Computed values

zirconium tritelluride (space group P2_1/m, monoclinic) by r2SCAN+rVV10, from the optical spectrum → Drude plasma energy ħω_p 3.33 eV
KBi (space group P4/mmm, tetragonal) by r2SCAN, from the optical spectrum → Drude plasma energy ħω_p 3.85 eV
CaSn4 (space group Cmmm, orthorhombic) by r2SCAN, from the optical spectrum → Drude plasma energy ħω_p 5.71 eV
InHf2N3 (space group R-3m, rhombohedral) by r2SCAN+rVV10, from the optical spectrum → Drude plasma energy ħω_p 2.07 eV
AgWO3 (space group Pm-3m) by r2SCAN, from the optical spectrum → Drude plasma energy ħω_p 5.10 eV
fluorite-type yttrium dihydride by r2SCAN+rVV10, from the optical spectrum → Drude plasma energy ħω_p 4.77 eV [experiment: YH2 (Fm-3m): plasma energy 4.45 eV (film, ellipsometry)]
RbSe (space group P6_3/m, hexagonal) by r2SCAN, from the optical spectrum → Drude plasma energy ħω_p 2.36 eV
Sc2Rh6P (space group Fm-3m) by r2SCAN, from the optical spectrum → Drude plasma energy ħω_p 4.30 eV
TaNb5Te4 (space group P4/mmm, tetragonal), wavelength: 633, thickness: 10 by r2SCAN+rVV10, from the optical spectrum → Drude plasma energy ħω_p 4.12 eV
MgPdSn (space group P6_3mc, hexagonal) by r2SCAN, from the optical spectrum → Drude plasma energy ħω_p 6.70 eV
AgBaO2 (space group Cmcm, orthorhombic) by r2SCAN+rVV10, from the optical spectrum → Drude plasma energy ħω_p 3.21 eV
Ca2CuN2 (space group I4/mmm) by r2SCAN, from the optical spectrum → Drude plasma energy ħω_p 1.91 eV
Sr2Mg2Hg (space group I4/mmm) by r2SCAN, from the optical spectrum → Drude plasma energy ħω_p 4.81 eV
BaPd2Sn2 (space group P4/nmm) by r2SCAN, from the optical spectrum → Drude plasma energy ħω_p 4.39 eV
ScAlB4 (space group Pbam, orthorhombic) by r2SCAN, from the optical spectrum → Drude plasma energy ħω_p 4.10 eV
Y2PtAs2 (space group P63mc) by r2SCAN, from the optical spectrum → Drude plasma energy ħω_p 1.87 eV
Hf3TiC2Cl4 (space group P3m1) by r2SCAN+rVV10, from the optical spectrum → Drude plasma energy ħω_p 2.54 eV
SrIn6Bi (space group P4/mmm, tetragonal) by r2SCAN, from the optical spectrum → Drude plasma energy ħω_p 6.44 eV
LiBiSb2 (space group P4/mmm) by r2SCAN+rVV10, from the optical spectrum → Drude plasma energy ħω_p 9.18 eV
LuNi2Ge2 (space group I4/mmm, tetragonal) by r2SCAN, from the optical spectrum → Drude plasma energy ħω_p 5.09 eV
NaMgSn (space group P6_3/mmc, hexagonal) by r2SCAN+rVV10, from the optical spectrum → Drude plasma energy ħω_p 5.03 eV
SrMg3Tl (space group P4/nmm, tetragonal) by r2SCAN, from the optical spectrum → Drude plasma energy ħω_p 3.50 eV
MgSb (space group P63/mmc) by r2SCAN, from the optical spectrum → Drude plasma energy ħω_p 5.94 eV
Sr2ThS3 (space group P-3m1, trigonal), wavelength: 633, thickness: 200 by PBEsol, from the optical spectrum → Drude plasma energy ħω_p 2.71 eV